First-principles data

According to r2SCAN+rVV10, AlPoI (space group P21/c) has a calculated Eg^dir (with SOC) of 1.95 eV.
According to r2SCAN+rVV10, CH6Cl3HgN (space group P32) has a calculated Eg^dir (with SOC) of 2.58 eV.
At the r2SCAN+rVV10 level, Ra4CaCl10 (space group I4/m) shows a calculated Eg^dir (with SOC) of 5.63 eV.
According to r2SCAN+rVV10, trigonal CsRbTeSe (space group No. 156) has a calculated Eg^dir (with SOC) of 1.18 eV.
At the r²SCAN level, monoclinic BiNbO4 (space group No. 15) shows a calculated Eg^dir (with SOC) of 2.51 eV. Experiment gives BiNbO4 (P-1) a band gap of 3.36 eV (powder, diffuse reflectance).
At the r2SCAN+rVV10 level, monoclinic ordered Sn1.5Ge0.5S3 (space group No. 11) shows a calculated Eg^dir (with SOC) of 0.71 eV.
At the r2SCAN+rVV10 level, triclinic PdSe2I6 (space group No. 2) shows a calculated Eg^dir (with SOC) of 0.83 eV.
According to r2SCAN+rVV10, KTlS4 (space group P1) has a calculated Eg^dir (with SOC) of 0.56 eV.
At the r²SCAN level, cubic CaZn3Sn4O12 (space group No. 204) shows a calculated Eg^dir (with SOC) of 2.02 eV.
According to r²SCAN, trigonal Rb3NaHg2H8 (space group No. 164) has a calculated Eg^dir (with SOC) of 3.57 eV.
At the r²SCAN level, rhombohedral Bi6O8S (space group No. 148) shows a calculated Eg^dir (with SOC) of 2.44 eV.
According to r2SCAN+rVV10, monoclinic Sr2SnTe2S2 (space group No. 11) has a calculated Eg^dir (with SOC) of 0.76 eV.
According to r2SCAN+rVV10, hexagonal LiBaSb (space group No. 194) has a calculated Eg^dir (with SOC) of 1.03 eV.
According to r²SCAN, monoclinic ordered RuSb1.5P0.5 (space group No. 6) has a calculated Eg^dir (with SOC) of 0.51 eV.
According to r2SCAN+rVV10, HgSiAsH (space group P3m1) has a calculated Eg^dir (with SOC) of 2.10 eV.
At the r2SCAN+rVV10 level, SrPb2SnBr8 (space group P2/m) shows a calculated Eg^dir (with SOC) of 2.41 eV.
According to r2SCAN+rVV10, monoclinic Bi3PSe3 (space group No. 11) has a calculated Eg^dir (with SOC) of 0.14 eV.
According to r²SCAN, Sr4PbPt4O11 (space group P-1) has a calculated Eg^dir (with SOC) of 0.68 eV.
According to r²SCAN, trigonal K2Bi2Al2O7 (space group No. 164) has a calculated Eg^dir (with SOC) of 3.78 eV.
At the r²SCAN level, hexagonal Cs3TaF8 (space group No. 186) shows a calculated Eg^dir (with SOC) of 4.63 eV.
According to r2SCAN+rVV10, tetragonal Tl2CdSe4 (space group No. 82) has a calculated Eg^dir (with SOC) of 0.37 eV. In experiments on it, the band gap is 0.84 eV (thiogallate type).
At the r²SCAN level, rhombohedral TlAlO2 (space group No. 155) shows a calculated Eg^dir (with SOC) of 3.02 eV.
At the r2SCAN+rVV10 level, rhombohedral RbTl2InBr6 (space group No. 148) shows a calculated Eg^dir (with SOC) of 3.26 eV.
According to r2SCAN+rVV10, monoclinic Na2HfTe3 (space group No. 12) has a calculated Eg^dir (with SOC) of 1.28 eV.